First-principles data

crystal, symmetry, method, remark, result, measured
TaIr, #62, r²SCAN, -, density 19.07 g/cm³; mean distance to the nearest neighbour 2.649 Å; lattice constant a 5.315 Å; lattice constant b 4.456 Å; lattice constant c 5.488 Å; shortest distance from Ir to another atom 2.649 Å, -
Al2Ga2P3As, #156, HSE06, -, density 3.561 g/cm³; mean distance to the nearest neighbour 2.383 Å; lattice constant a 3.894 Å; lattice constant c 12.82 Å; mean distance from the Ga site to its 4 nearest neighbours 2.381 Å, -
SnCdS2, #156, r²SCAN, -, density 4.738 g/cm³; mean distance to the nearest neighbour 2.599 Å; lattice constant a 4.102 Å; lattice constant c 7.099 Å; mean distance from the Cd site to its 10 nearest neighbours 3.444 Å, -
MoAl2, #10, r²SCAN, -, density 5.439 g/cm³; mean distance to the nearest neighbour 2.650 Å; lattice constant a 4.905 Å; lattice constant b 2.752 Å; lattice constant c 6.790 Å; β of the conventional cell 92.94 °, -
Ca2Rh6GaSnGe2, #187, r²SCAN, -, density 8.011 g/cm³; mean distance to the nearest neighbour 2.601 Å; lattice constant a 5.729 Å; lattice constant c 7.521 Å; mean distance from Ga to its 6 nearest neighbours 2.484 Å; mean distance from Sn to its 6 nearest neighbours 2.577 Å, -
KNa2Sc3Se6, #8, r²SCAN, -, density 3.923 g/cm³; mean distance to the nearest neighbour 2.797 Å; lattice constant a 6.816 Å; lattice constant b 11.80 Å; lattice constant c 7.646 Å; β of the conventional cell 107.3 °, -
InGaP2, #160, r²SCAN, -, density 4.453 g/cm³; mean distance to the nearest neighbour 2.423 Å; lattice constant a 4.014 Å; lattice constant c 39.52 Å; mean distance from the P site to its 4 nearest neighbours 2.464 Å, -
Co5As, #65, GGA-PBEsol, -, density 9.526 g/cm³; mean distance to the nearest neighbour 2.415 Å; lattice constant a 3.496 Å; lattice constant b 10.63 Å; lattice constant c 3.467 Å; mean distance from the Co site to its first shell of neighbours 2.592 Å, -
LiGaSn, #69, r²SCAN, -, density 4.967 g/cm³; mean distance to the nearest neighbour 2.665 Å; lattice constant a 5.061 Å; lattice constant b 9.680 Å; lattice constant c 10.67 Å; mean distance from the Li site to its 10 nearest neighbours 2.829 Å, -
InGaTe2, Cm, rev-vdW-DF2, -, density 6.060 g/cm³; mean distance to the nearest neighbour 2.719 Å; lattice constant a 11.75 Å; lattice constant b 4.323 Å; lattice constant c 5.000 Å; β of the conventional cell 108.4 °, -
BaSrLa4Cd2O10, I422, r²SCAN, -, density 6.640 g/cm³; mean distance to the nearest neighbour 2.293 Å; lattice constant a 6.908 Å; lattice constant c 12.21 Å; mean distance from the Cd site to its 4 nearest neighbours 2.134 Å, -
Al4As3Sb, #38, r²SCAN, -, density 3.857 g/cm³; mean distance to the nearest neighbour 2.486 Å; lattice constant a 4.109 Å; lattice constant b 8.217 Å; lattice constant c 11.59 Å; mean distance from the Al site to its 4 nearest neighbours 2.515 Å, -
Sr2HgO3, I4/mmm, HSE06, -, density 7.212 g/cm³; mean distance to the nearest neighbour 2.400 Å; lattice constant a 3.622 Å; lattice constant c 14.88 Å; mean distance from the Hg site to its 6 nearest neighbours 2.514 Å, -
CdHg2Zn3Te6, #25, r²SCAN, -, density 6.412 g/cm³; mean distance to the nearest neighbour 2.719 Å; lattice constant a 4.466 Å; lattice constant b 4.470 Å; lattice constant c 19.14 Å; mean distance from the Te site to its 4 nearest neighbours 2.747 Å, -
Mg6HfO8, #225, r²SCAN, -, density 4.784 g/cm³; mean distance to the nearest neighbour 2.098 Å; lattice constant a 8.563 Å; mean distance from the Mg site to its 6 nearest neighbours 2.142 Å, -
MoW3S8, #187, r2SCAN+rVV10, -, density 6.319 g/cm³; mean distance to the nearest neighbour 2.404 Å; lattice constant a 6.339 Å; lattice constant c 6.826 Å; mean distance from the S site to its 3 nearest neighbours 2.405 Å, -
In4BPAs4, #44, r²SCAN, -, density 5.394 g/cm³; mean distance to the nearest neighbour 2.493 Å; lattice constant a 4.048 Å; lattice constant b 4.069 Å; lattice constant c 29.93 Å; mean distance from the B site to its 4 nearest neighbours 2.274 Å, -
Ba2P, Pnnm, GGA-PBEsol, -, density 3.837 g/cm³; mean distance to the nearest neighbour 3.157 Å; lattice constant a 7.552 Å; lattice constant b 7.581 Å; lattice constant c 4.620 Å; mean distance from the Ba site to its 3 nearest neighbours 3.171 Å, -
Hf2GaC, #166, r²SCAN, -, density 11.29 g/cm³; mean distance to the nearest neighbour 2.429 Å; lattice constant a 3.277 Å; lattice constant c 20.80 Å; shortest distance from Ga to another atom 2.914 Å, -
L12 CrPd3, #221, r²SCAN, not the ground state, density 10.46 g/cm³; mean distance to the nearest neighbour 2.752 Å; lattice constant a 3.891 Å; mean distance from the Pd site to its 12 nearest neighbours 2.752 Å, -
TlAu2Sb, #6, r²SCAN, -, density 12.86 g/cm³; mean distance to the nearest neighbour 2.862 Å; lattice constant a 4.291 Å; lattice constant b 3.943 Å; lattice constant c 5.634 Å; β of the conventional cell 102.6 °, -
CePdAs, #194, GGA-PBEsol, -, density 8.662 g/cm³; mean distance to the nearest neighbour 2.702 Å; lattice constant a 4.300 Å; lattice constant c 7.698 Å; mean distance from the As site to its 3 nearest neighbours 2.482 Å, "a = 4.376, c = 7.812 Å"
Hf2CN, P63/mmc, r²SCAN, -, density 12.84 g/cm³; mean distance to the nearest neighbour 2.300 Å; lattice constant a 3.236 Å; lattice constant c 10.93 Å; mean distance from the Hf site to its 6 nearest neighbours 2.314 Å, -
PbNbNO2, I4cm, HSE06, -, density 8.149 g/cm³; mean distance to the nearest neighbour 2.018 Å; lattice constant a 5.507 Å; lattice constant c 9.303 Å; mean distance from the Pb site to its 8 nearest neighbours 2.744 Å, -
V5Fe, #65, r²SCAN, -, density 6.871 g/cm³; mean distance to the nearest neighbour 2.500 Å; lattice constant a 4.149 Å; lattice constant b 8.834 Å; lattice constant c 4.095 Å; mean distance from the Fe site to its 8 nearest neighbours 2.511 Å, -
CoFe7, #225, GGA-PBEsol, doubtful, density 9.326 g/cm³; mean distance to the nearest neighbour 2.419 Å; lattice constant a 6.843 Å; mean distance from the Fe site to its 12 nearest neighbours 2.419 Å, -
Sc2IrZn, #225, r²SCAN, -, density 8.326 g/cm³; mean distance to the nearest neighbour 2.823 Å; lattice constant a 6.520 Å; mean distance from the Zn site to its 8 nearest neighbours 2.823 Å, -
VPtTe4, #164, r2SCAN+rVV10, -, density 8.148 g/cm³; mean distance to the nearest neighbour 2.714 Å; lattice constant a 3.955 Å; lattice constant c 11.38 Å; mean distance from the V site to its 6 nearest neighbours 2.750 Å, -
MoTaAlC, P63mc, r²SCAN, -, density 9.528 g/cm³; mean distance to the nearest neighbour 2.292 Å; lattice constant a 3.056 Å; lattice constant c 13.62 Å; mean distance from the Mo site to its 3 nearest neighbours 2.117 Å, -
Sn2GaO, #160, r²SCAN, -, density 6.401 g/cm³; mean distance to the nearest neighbour 2.583 Å; lattice constant a 3.318 Å; lattice constant c 26.38 Å; mean distance from the Sn site to its 3 nearest neighbours 2.583 Å, -
HgZn3Se3Te, #160, r²SCAN, -, density 6.140 g/cm³; mean distance to the nearest neighbour 2.488 Å; lattice constant a 4.171 Å; lattice constant c 41.00 Å; mean distance from the Hg site to its 4 nearest neighbours 2.680 Å, -
Sc2GeC, #194, GGA-PBEsol, -, density 4.463 g/cm³; mean distance to the nearest neighbour 2.429 Å; lattice constant a 3.281 Å; lattice constant c 13.93 Å; mean distance from the C site to its 6 nearest neighbours 2.257 Å, -